Nb14S5 [Pnma], Ni_i by r2SCAN -> binding energy of a single interstitial Ni atom -1.22 eV, relaxation volume Ω_rel of an interstitial nickel atom 10.3 Å3, change in total magnetic moment of the cell on adding one Ni atom 0.00 μ_B
NbW7 [P4/mmm] by r2SCAN -> bulk modulus B_0 300 GPa
Sr3OTe2 [C2/c] by r2SCAN -> cell volume per atom 32 Å³ per atom
Th2CBr3 [C2/m] by r2SCAN+rVV10 -> cell volume per atom 28 Å³ per atom
Y2Si3O9 [P63/mcm] by r2SCAN -> ρ 3.62 g/cm3, E_hull (compound itself excluded from the hull) 45 meV atom⁻¹, atomisation energy per atom 6.77 eV/atom
In2S5 [P21/c], (001) surface by r2SCAN -> valence band maximum below the vacuum level 6.4 eV
Tc3Fe13 (010) surface [Amm2] by r2SCAN -> surface energy γ 2.6 J/m2
ordered Sn0.5Ge0.5 [F-43m], face: (1 1 0) by RPBE (remark: on (110)) -> RPBE potential of zero charge U_PZC -0.56 V, C_dl (RPBE) 15.2 μF/cm²
PuTe3 [Cmcm] by r2SCAN+rVV10 (remark: the magnetic order is undecided) -> maximum local moment m_max 4.93 μ_B, magnetization 0.46 T, abs(P(E_F)) 54 %, lowest energy among non-FM spin configurations, referenced to FM 1 meV per magnetic atom
Y3GaTe2 [Immm] by r2SCAN+rVV10 -> shear modulus μ 37 GPa, Young's modulus 92 GPa
B2 ZrRu [Pm-3m] by r2SCAN -> ΔE_f -0.7 eV/atom [experimental value: formation enthalpy = -150 kJ/mol (calorimetry)]
orthorhombic lanthanum lutetium oxide (100) surface by DD-RSH-CAM, as a correction to r2SCAN -> DD-RSH-CAM ionization potential 7.25 eV, depth of the DD-RSH-CAM conduction band minimum below the vacuum level -0.35 eV
In5As3S3 [Cm] by DD-r2SCANH with spin-orbit coupling -> calculated E_g 1.7 eV
LiCaP [Pnma] by HSE06 -> calculated direct band gap 2.03 eV
D88 pentatitanium trisilicide by r2SCAN -> cell volume per atom 15 Å³ per atom [experimental value: volume = 15.57 Å³/atom (diffraction)]
GdNi2Ga [Pmma] by r2SCAN+rVV10 -> ΔE_f -0.5 eV/atom
Sc4NiTe [P21/m] by r2SCAN -> shear modulus μ 38 GPa, Young's modulus 99 GPa
SrSnO3 [Cmcm] by r2SCAN -> net spin moment 0.0 μ_B/atom
Sr4Se3S [R-3m] by r2SCAN+rVV10 -> net spin moment 0.0 μ_B/atom
CoNi2AlSi5 [C2/c], (11-2) surface, no spin by r2SCAN -> surface energy γ 1.6 J/m2
Mg2PtSi2 [C2/m] by r2SCAN -> ρ 5.82 g/cm3, E_hull (compound itself excluded from the hull) 9 meV atom⁻¹, atomisation energy per atom 4.21 eV/atom, DOS at the Fermi level 0.25 per eV per atom
Ti2ON2 [P1], Co_Ti by the study of a defect (r2SCAN, against HSE06's band edges) -> defect formation energy (DFE) with E_F at the center of the band gap, under defect-favoring growth conditions 1.82 eV
CaB4S7 [Pmn21] by HSE06 -> calculated E_g 3.8 eV
Sc5SbTe5 (010) surface [C2/m] by r2SCAN -> work function φ 3.8 eV
Zr13Zn2 (010) surface [P-1] by r2SCAN -> work function φ 3.4 eV
Rb2PdF5 [P4/mmm] by r2SCAN+rVV10 -> maximum local moment m_max 0.42 μ_B, magnetization 0.00 T, lowest energy among non-FM spin configurations, referenced to FM -63 meV per magnetic atom
MgSi23 (310) surface [Pm-3n] by r2SCAN (remark: perhaps lowered by a distortion) -> surface energy γ 1.1 J/m2
Mg2TiRh3 [Cmmm] by a learned potential, Reuss's bound at 300 K, on a structure that the potential relaxed and DFT didn't -> bulk modulus in the Reuss approximation at 300 K computed with a machine-learned force field 144.3 GPa
CaMg15W8O40 [Cm] by r2SCANh -> calculated E_g 3.8 eV
WCr2 (112) surface [I4/mmm] by r2SCAN -> surface energy γ 3.4 J/m2
Ag2CdSnTe4 [I-42m], H_i by the study of a defect (r2SCAN, against HSE06's band edges) -> defect formation energy (DFE) with E_F at the center of the band gap, under defect-favoring growth conditions 1.44 eV
Ta2NbTe6 [P-31m] by vdW-DF3-opt2 -> cell volume per atom 27 Å³ per atom